DFT results

Q: What does r2SCAN give for Y$_3$Ca$_3$Ge$_4$ (Amm2, No. 38)?
A: The unscreened plasma energy of free electrons is 1.65 eV, the least unscreened plasma energy over polarisations is 1.27 eV, the lowest plasmon is 13.89 eV, the sunlight absorbed by an opaque piece is 55 %, the daylight through a 10 nm film is 29 % and the width of hyperbolic range is 0.00 eV.

Q: What does HSE06 give for Ag$_5$PS$_4$Cl$_2$ (Amm2, No. 38)?
A: The computed least direct gap is 2.91 eV and the computed band gap with spin-orbit coupling is 2.56 eV.
Experiment gives Ag5PS4Cl2 (Amm2) an optical gap of 2.71 eV (at room temperature, by diffuse reflectance).

Task: estimate the r2SCAN result for Ru$_3$Zr$_2$Sb$_2$ (R3m, No. 160).
Answer: shear modulus 89.4 GPa, Young's modulus 230 GPa, Poisson ratio 0.29, density 9.42 g/cm³, hydrostatic bulk modulus 180 GPa and universal anisotropy index 0.02

Q: What does r2SCAN give for TcKCsF$_6$ (P-31c, No. 163)?
A: The electron density of states mass is 28 m_e, the effective density of conduction states at 300 K is 3.6e+21 per cm³, the distance to the next conduction band of its spin is 0.00 eV, the distance to the conduction bottom of the other spin is 1.38 eV, the hole density of states mass is 32 m_e and the effective density of valence states at 300 K is 4.5e+21 per cm³.

Q: What does r2SCAN give for Nb2WFe (P4/mmm)?
A: The field gradient Vzz (Nb) is 2.00 ×10²¹ V/m², the field gradient's asymmetry (Nb) is 0.00, the quadrupole coupling size (Nb) is 15.5 MHz, the highest NQR line (Nb) is 2.58 MHz, the field gradient Vzz (W) is 8.15 ×10²¹ V/m² and the field gradient's asymmetry (W) is 0.00.

Task: estimate the r2SCAN+rVV10 shifted to the HSE06 gap result for Ba2ZnSnS5 (Cmc21).
Answer: computed onset above band gap 0.35 eV, onset of direct absorption at 10 per μm 3.23 eV, direct absorption at 589 nm 1.6 per μm and efficiency of an ideal solar cell 0.5 μm thick by direct absorption 23.4 %

Q: What does r2SCAN give for AgRuLa$_4$ (F-43m, No. 216)?
A: The electrons per atom (filled shells, Ag 4d) is 9.8 and the band centre from the Fermi level (filled shells, Ag 4d) is -4.67 eV.

Task: estimate the r2SCAN result for Al$_2$Ca$_6$Sb (Immm, No. 71).
Answer: mean Bader charge (Al) -2.11 e and mean Bader charge (Sb) -2.26 e

Q: What does r2SCAN give for GaRhCa$_4$ (C2/c, No. 15)?
A: The volume is 28.6 Å³ per atom.

Task: estimate the r2SCAN result for Au$_5$Cu$_2$La$_4$ (P2/m, No. 10).
Answer: reflectance (450 nm) 40 %, reflectance (550 nm) 51 %, reflectance (633 nm) 59 % and reflectance (650 nm) 61 %

Task: estimate the r2SCAN result for MoTa$_4$Hf (C2/m, No. 12).
Answer: unscreened plasma energy of free electrons 5.90 eV, least unscreened plasma energy over polarisations 4.99 eV, lowest plasmon 21.19 eV, plasmonic quality −ε1/ε2 at 633 nm 0.24, sunlight absorbed by an opaque piece 36 % and daylight through a 10 nm film 27 %

Task: estimate the r2SCAN result for CaSbF$_6$ (R-3, No. 148).
Answer: electrons per atom (filled shells, Sb 5s) 1.3, band centre from the valence band top (filled shells, Sb 5s) -6.98 eV, electrons per atom (filled shells, Sb 5p) 0.9, band centre from the valence band top (filled shells, Sb 5p) -7.24 eV, electrons per atom (filled shells, F 2p) 5.7 and band centre from the valence band top (filled shells, F 2p) -5.35 eV